Calculated properties

HSE06 gives Ge5As2Te8 (P-3m1) a calculated E_g (direct) of 0.36 eV and a calculated band gap including spin-orbit coupling of 0.12 eV.
r2SCAN predicts that Pd21Mn11 (P4/mmm) has a modulus of rigidity of 60 GPa and a Young's modulus of 158 GPa.
Experiment gives SiO2 (P3121) a density of 2.65 g/cm³ (β-quartz (low-temperature, trigonal), 298 K) and a cohesive energy of 6.395 eV per atom (quartz, 0 K). r2SCAN gives α-quartz silica (P3121) a mass density of 2.63 g/cc and a cohesive energy E_c of 6.47 eV/atom.
r2SCAN+rVV10 gives Dy4AsTe3 (Cmmm) a cell volume per atom of 28 Å3/atom.
the study of a defect (r2SCAN, against HSE06's band edges, with one trapped carrier's self-interaction removed) gives interstitial Cu in SrMg2O3 (Immm) a defect formation energy (DFE) with E_F at the center of the band gap, under defect-favoring growth conditions of 2.74 eV and a ΔE_f of the interstitial (E_F at mid-gap, μ of the pure element) of 2.74 eV.
Experimentally, K2U7O22 (Pbam) has a volume of 15.79 Å³/atom (diffraction). r2SCAN gives K2U7O22 (Pbam) a cell volume per atom of 16 Å3/atom.
r2SCAN predicts that Fe3MnZr2 (10-10) (P63/mmc) has a work function Φ of 3.7 eV.
r2SCAN predicts that the (110) surface of LiAlZrO4 (Imma) has a γ_surf of 1.0 J m-2.
r2SCANh predicts that Sn4ScSr23O32 (Cmmm) has a cell volume per atom of 17 Å3/atom.
r2SCAN+rVV10 gives AgCuLi4Ge2 (R-3m) a net spin moment of 0.0 μB/atom.
r2SCAN gives Cr5Si (100) (Cmmm) a γ_surf of 2.2 J m-2.
HSE06 predicts that Ir2CaO6 (P-31m) has a ΔE_f of -1.2 eV/atom.
PBEsol predicts that the (041) surface of Zr4N (Cmce) has a work function Φ of 3.8 eV.
r2SCAN gives MoYN2 (C2/m) a mass density of 7.46 g/cc, an energy relative to competing phases of 174 meV atom⁻¹, a cohesive energy E_c of 5.97 eV/atom and a N(E_F) of 0.17 per eV per atom.
r2SCAN+rVV10 gives BaLaCuS3 (Pnma) a mass density of 5.15 g/cc, an energy relative to competing phases of -57 meV atom⁻¹ and a cohesive energy E_c of 5.32 eV/atom.
r2SCAN+rVV10 gives PtNa2S2 (010) (Cmc21) a γ_surf of 0.7 J m-2.
r2SCAN+rVV10 predicts that Nb3K2Cl9 (C2/m) has a net spin moment of 0.0 μB/atom.
r2SCAN predicts that the (211) surface of Mo9NiSi6 (I-42m) (no spin) has a γ_surf of 2.4 J m-2.
a learned potential, on a structure that it relaxed and DFT didn't predicts that AlTa3C2 MAX phase (partner: Cu(111)) has an interfacial work of adhesion to (111)-oriented copper, with both relaxation and energies from an ML potential rather than DFT of 4.09 J m-2.
the Bethe-Salpeter equation (on r2SCAN's bands) predicts that Zr2Lu2O7 (C2/m) (gap: HSE06) has an E_b^BSE (lowest singlet exciton) of 0.722 eV, an energy of the first bright exciton relative to the lowest singlet exciton of 0.000 meV, an E(first non-dark singlet) − E(S_1) of 0.000 meV and an energy of the lowest singlet exciton relative to the lowest triplet of 117.7 meV.
r2SCAN+rVV10 gives ordered Mg0.5Hg0.5SnP2 (I-4) a cell volume per atom of 25 Å3/atom.
In experiments on ZnLaAsO (P4/nmm), the optical gap is 1.5 eV (direct allowed; weak absorption tail below 3 eV, assigned with bulk data and calculations, optical absorption). HSE06 gives ZrCuSiAs-type ZnLaAsO (P4/nmm) a calculated E_g (direct) of 1.32 eV.
RPBE predicts that a (110) slab of FeAl (iron monoaluminide) (P4/mmm) has a N adsorption energy (RPBE) of -0.15 eV.
r2SCAN predicts that ordered Ba0.2Sr0.8O (C2/m) has a ΔE_f of -2.9 eV/atom.
r2SCAN, of the electrons alone, at long wavelengths predicts that SnTi3O8 (Cmmm) has a birefringence δ of 0.227 and an index of refraction of 2.468.
r2SCAN predicts that PdZn15O12S4 (P1) has a cell volume per atom of 14 Å3/atom.
r2SCAN predicts that a (11-3) slab of Ca2MgWO6 (calcium magnesium tungstate) (P21/c) has a γ_surf of 1.3 J m-2.
r2SCAN gives ZrIr (Cmcm) a meta-GGA (r2SCAN) adsorption energy for *H of -1.03 eV and a hydrogen adsorption energy minus sulfur adsorption energy with the r2SCAN meta-GGA functional of 1.63 eV.
r2SCAN gives a neutral Ga vacancy in DyPtGa2 (Cmcm) (remark: 4f moments left out) a vacancy-induced Δμ_tot of 0.00 μB.
r2SCAN+U+rVV10 gives the (111) surface of Ca4Fe9O17 (P1) a γ_surf of 1.2 J m-2.
r2SCAN+U gives ordered CrSn0.75Ge0.25P2O8 (Cm) a largest atom-resolved magnetic moment of 3.10 μB, a μ_0M_s of 0.00 T and an energetic preference for ferromagnetism over the lowest-lying alternative ordering of -2 meV per magnetic atom.
r2SCAN predicts that SnCu2Tl2S4 (Ibam) has a net spin moment of 0.0 μB/atom.